At the HISS level, Ga6As5Sb (P3m1) shows a calculated largest gap near EF of 0.676 eV and a calculated highest occupied to lowest unoccupied eigenvalue gap of 0.676 eV.

At the GGA-PBEsol level, Cr substituting for Mg in wurtzite MgSe (P63mc) (1 in 24) (remark: doubtful) shows a calculated largest gap near EF of 0.897 eV. Measurements on undoped MgSe (zinc blende, F-43m) find a band gap of 4.05 eV (300 K).

According to HSE, copper-site mercury in wurtz-stannite Cu2ZnSiS4 (sublattice concentration 1/8) has a calculated largest gap near EF of 1.585 eV and a calculated highest occupied to lowest unoccupied eigenvalue gap of 0.000 eV. Measurements on undoped Cu2ZnSiS4 (orthorhombic, wurtzite-derived, Pmn21) find a band gap of 3.25 eV.

At the HSE12 level, gold-site nickel in Cs5AuAs2 (R-3m) (sublattice concentration 1/4) (remark: doubtful) shows a calculated largest gap near EF of 1.603 eV and a calculated highest occupied to lowest unoccupied eigenvalue gap of 1.603 eV.

At the r²SCAN level, copper-site mercury in AgCu2PS4 (I-42m) (sublattice concentration 1/8) shows a calculated largest gap near EF of 1.134 eV and a calculated highest occupied to lowest unoccupied eigenvalue gap of 0.000 eV.

At the HSE level, a nanosheet of Mo2SSe2Te shows a calculated largest gap near EF of 1.869 eV and a calculated highest occupied to lowest unoccupied eigenvalue gap of 1.869 eV.

According to r2SCAN+rVV10, V substituting for Sc (site 1 of 2) in Y3ScO6 (R-3) (1 in 4) (remark: doubtful) has a calculated largest gap near EF of 2.666 eV.

According to HSE, a neutral arsenic antisite on the antimony site (site 3 of 4) in Ga8AsSb7 (Amm2) (32-atom supercell) has a calculated largest gap near EF of 0.569 eV and a calculated highest occupied to lowest unoccupied eigenvalue gap of 0.569 eV.

At the DD-r2SCANH level, Mg2SnSiN4 (P2_1) shows a calculated largest gap near EF of 4.430 eV and a calculated highest occupied to lowest unoccupied eigenvalue gap of 4.430 eV.

According to HISS, Hg3Zn2Se5 (Cm) has a calculated largest gap near EF of 0.764 eV and a calculated highest occupied to lowest unoccupied eigenvalue gap of 0.764 eV.

At the HSE level, O substituting for F (site 1 of 2) in Li5HF4 (R-3m) (1 in 16) shows a calculated largest gap near EF of 5.181 eV, a calculated highest occupied to lowest unoccupied eigenvalue gap of 0.990 eV, a total spin magnetic moment of the cell of 1 μB and a max. atomic spin moment ms of 0.731 μB.

According to DD-RSH-CAM, NaSrLaBr6 (P3) has a calculated largest gap near EF of 6.426 eV and a calculated highest occupied to lowest unoccupied eigenvalue gap of 6.426 eV.

At the GGA-PBEsol level, InAlP2 (Cm) shows a calculated largest gap near EF of 1.427 eV and a calculated highest occupied to lowest unoccupied eigenvalue gap of 1.427 eV. As measured, Al0.5In0.5P (alloy, F-43m) has a smallest direct gap of 2.61 eV (film, 6e+17 carriers per cm³, p-type cladding layer in laser structure, photoreflectance).

At the WC level, indium-site silicon (site 1 of 2) in BaIn2O4 (P2_1/m) (sublattice concentration 1/8) shows a calculated largest gap near EF of 1.752 eV and a calculated highest occupied to lowest unoccupied eigenvalue gap of 0.000 eV. In the lab, undoped BaIn2O4 (monoclinic, P21/c) shows a band gap of 2.8 eV (powder, diffuse reflectance).

At the WC level, a neutral selenium-site vacancy in CdZn2SeTe2 (I-4m2) (30-atom supercell) shows a calculated largest gap near EF of 1.310 eV and a calculated highest occupied to lowest unoccupied eigenvalue gap of 1.310 eV.

According to HSE, a neutral native rubidium interstitial in RbAgSiF6 (P312) (27-atom supercell) has a calculated largest gap near EF of 4.462 eV and a calculated highest occupied to lowest unoccupied eigenvalue gap of 0.000 eV.